- zinc-blende aluminum arsenide, +2.25% biaxial strain in the (001) plane: GFN1-xTB (tight binding) strain energy 4.670 meV per atom, avg. in-plane stress (+ = tension) 1.482 GPa
- TeSO₆ (R-3), at 4.5 GPa: HSE06@PBE computed Eg 3.00 eV
- TaVNb2S8, sheet, +1.2% biaxial strain in its plane: WC (remark: doubtful) near-EF spin polarization 28.96 %
- yttrium niobate (YNbO₄) (P-4m2): WC computed Eg 1.67 eV [experiment: YNbO4 (C2/c): optical gap 4.4 eV (luminescence excitation spectrum)]
- rutile GeO2 (P42/mnm), at 6 GPa: rigid-ion Morse (force field) atomic volume 9.2 A^3/atom [experiment: GeO2 (P42/mnm) at ambient pressure: volume 9.26 Å³/atom (diffraction)]
- MgSiSb₂O₈ (Amm2): MACE-MPA-0+D3(BJ) (machine-learned potential) formation energy from the elements -1.78 eV per atom
- silver nitrate (AgNO₃) (R3m): PBE atomic volume 13.4 A^3/atom [experiment: AgNO3 (Pbca): volume 12.97 Å³/atom (diffraction)]
- Hg₂ZnTe₃ (C2), -1% biaxial strain in the (100) plane: PBE atomic volume 31.5 A^3/atom
- ZnCdGaIn₃O₈ (R3m): MACE-MPA-0 (machine-learned potential) bulk modulus B 132 GPa
- ZrSeTe, 2D slab: PBEsol unit cell dimension a 3.798 angstrom, avg. NN distance rNN 2.735 angstrom, thickness between the outermost atoms 3.390 angstrom, minimum first-shell coordination distance d_min of Te 2.898 angstrom, longest Te–X distance (X = first-shell neighbor) 2.898 angstrom
- GeSiO4 (P2), -1% uniaxial strain along [001]: mBJ (remark: doubtful) hole effective mass (harmonic mean over directions) 5.686 m₀
- CSi2O6 (C222): SCAN (remark: doubtful) hole effective mass (harmonic mean over directions) 2.529 m₀
- ZrSnS₃Se (P3m1): rVV10 unit cell dimension a 3.750 angstrom, lattice parameter c 11.95 angstrom, crystallographic density Dx 4.393 g/cm³, avg. NN distance rNN 2.628 angstrom
- TaNbCN (P4/mmm), -1.2% biaxial strain in the (100) plane: r2SCAN N(E) within ~0.2 eV of EF 0.387 states/eV per atom, ⟨vF⟩ 8.803 10⁵ m/s, strain energy 6.290 meV per atom, avg. in-plane stress (+ = tension) -7.564 GPa
- SnGeS₃Se (P1), -1.5% biaxial strain in the (001) plane: SevenNet-l3i5 (machine-learned potential) strain energy 0.506 meV per atom, avg. in-plane stress (+ = tension) -0.188 GPa
- rock-salt lead telluride, +2.4% uniaxial strain along [001], other dimensions held: PBEsol avg. NN distance rNN 3.217 angstrom, minimum first-shell coordination distance d_min of Pb 3.217 angstrom, longest Pb–X distance (X = first-shell neighbor) 3.295 angstrom
- Hf₂HgN₂ (P4mm), on the lattice of Ti2HgN2: PBE avg. NN distance rNN 2.128 angstrom, mean bond length between the Hf site and its 4 nearest neighbours 2.092 angstrom
- h-gallium telluride: r²SCAN+D4 (remark: doubtful: it includes the strain energy of another functional's geometry) formation energy from the elements -0.41 eV per atom [experiment: GaTe (C2/m): formation enthalpy -78 kJ/mol (298 K, calorimetry)]
- Zn₅Se₄Te (I-4m2): r2SCAN (remark: doubtful: it includes the strain energy of another functional's geometry) formation energy from the elements -0.77 eV per atom
- arsenic triselenide (As₂Se₃), 2D slab, +1.2% uniaxial strain along a shortest lattice vector: LDA strain energy 0.822 meV per atom, in-plane uniaxial stress (+ tensile, − compressive) 0.765 N/m
- Ta₂Mo₂CN₃ (C2/m): PBE atomic volume 10.4 A^3/atom
- SnGeSeTe, 2D slab, -0.8% uniaxial strain in its plane, at right angles to a shortest lattice vector: LDA transverse in-plane strain ε_trans 0.427 %
- zinc gallium selenide (ZnGa₂Se₄) (I-4), on the lattice of ZnIn2Se4: PBE avg. NN distance rNN 2.519 angstrom, mean bond length between the Ga site and its 4 nearest neighbours 2.511 angstrom
- Hf₃TiO₈ (P-42m), on the lattice of Hf3ZrO8: PBEsol computed minimum vertical band gap 3.400 eV